Calculated properties

## PbCuAsO4 in P-1, no. 2
r2SCANh results
volume: 15 Å³ per atom

## Ca3Al2O6 in R3, (0001) surface
r2SCAN results
surface energy: 1.2 J/m²

## KAlO2 in Fd-3m, no. 227, (100) face
r2SCAN results
remark: perhaps lowered by a distortion
surface energy: 1.1 J/m²

## Ag2BiO3 in Pnn2, no. 34
HSE06 results
net moment: 0.0 μB per atom

## SnGeO4 in Cmmm, no. 65
r2SCAN+rVV10 results
density-of-states mass of the electrons: 0.23 mₑ
density-of-states mass of the holes: 1.43 mₑ
electrons' least distance to the next band, among the states near their edge: 4.49 eV
electron mass in the lightest direction: 0.20 mₑ
electron mass in the heaviest direction: 0.27 mₑ
distance from the electrons' edge to the other spin's: 0.00 eV

## NaNb2O4(AsO4) in P2_1/c, no. 14, (001) face
r2SCAN results
surface energy: 0.8 J/m²

## hexagonal Y3Ge5 in P-62c, no. 190
isotropic Eliashberg theory in r2SCAN results
superconducting temperature by isotropic Eliashberg theory: 0.0 K

## La11Mg9Co4 in Cmmm, no. 65, (110) face
r2SCAN results
surface energy: 0.8 J/m²

## CuZn2InSe4 in I-42m, no. 121
Boltzmann equation in the hybrid HSE06 results
share of the lattice thermal conductivity that is tunnelling between modes at 300 K by the Boltzmann equation in HSE06: 1.90 %
ratio of the best direction's lattice thermal conductivity to the worst's at 300 K by the Boltzmann equation in HSE06: 1.04
lattice thermal conductivity in its worst direction at 300 K by the Boltzmann equation in HSE06: 7.75 W/(m K)
mean width of the phonons, as a share of their frequency, at 300 K by the Boltzmann equation in HSE06: 1.71 %
mean lattice thermal conductivity in HSE06 at 300 K: 7.85 W/(m K)

## Cu2Ga2SeS3 in C2, no. 5
HSE06 results
energy of formation: -0.7 eV per atom

## Ta2W3Re2 in I4/mmm, no. 139, spin-orbit: if heavy
the bands' velocities (r2SCAN, with PBEsol's spin-orbit correction) results
plasma energy in r2SCAN, with any correction for spin-orbit coupling: 4.06 eV

## Sm3WO6Cl3 in P6_3/m, no. 176
PBE0 results
remark: 4f moments left out
net moment: 0.0 μB per atom

## Ag2InGaS4 in I-4, no. 82
HSE06+D3 results
computed band gap: 1.9 eV

## La4Bi2O in I4/mmm
r2SCAN+rVV10 results
bulk modulus: 65 GPa

## Cu3SiSe4 in I-42m, no. 121, (101) face
r2SCAN results
surface energy: 0.5 J/m²

## perovskite NaMgH3
r2SCAN+rVV10 results
volume: 11 Å³ per atom
experiment: volume = 11.38 Å³/atom (diffraction)

## CsDyCdTe3 in Cmcm, no. 63, (010) face
r2SCAN+rVV10 results
surface energy: 0.3 J/m²

## Hf4CoGa in F-43m, no. 216
r2SCAN results
energy of formation: -0.3 eV per atom

## U2Ir3Ga in P6_3/mmc, no. 194
r2SCAN results
volume: 18 Å³ per atom

## 1T-GeI2
r2SCAN with the gap of HSE06, with independent particles results
highest principal refractive index at 1310 nm: 2.98

## NiSnF4 in P-1, no. 2
r2SCAN+U results
free path beyond which half of the heat is carried at 300 K by the Boltzmann equation in r2SCAN+U: 3.5 nm
share of the heat-carrying phonons' scattering that is by four-phonon collisions at 300 K by the Boltzmann equation in r2SCAN+U: 21.0 %

## Sc2TeO6 in P42/mnm
HSE06 results
computed band gap: 4.3 eV

## cristobalite-type BAsO4
AMSET without the carriers' screening of phonons (r2SCAN's bands fitted to HSE06's, with spin-orbit coupling) results
mobility of electrons at 900 K by AMSET: 7 cm²/(V s)
peak power factor with electrons at 900 K by AMSET: 2.2 μW/(cm K²)
Seebeck coefficient with 10¹⁹ electrons per cm³ at 900 K by AMSET: -350 μV/K
peak figure of merit with electrons at 900 K for an assumed lattice: 0.18
mobility of electrons at 900 K by AMSET along the second-best axis: 6 cm²/(V s)
rate at which polar phonons scatter electrons in the pure crystal at 900 K: 331.3 per ps

## double perovskite Cs2AgAsCl6
r2SCAN+rVV10 results
bulk modulus: 35 GPa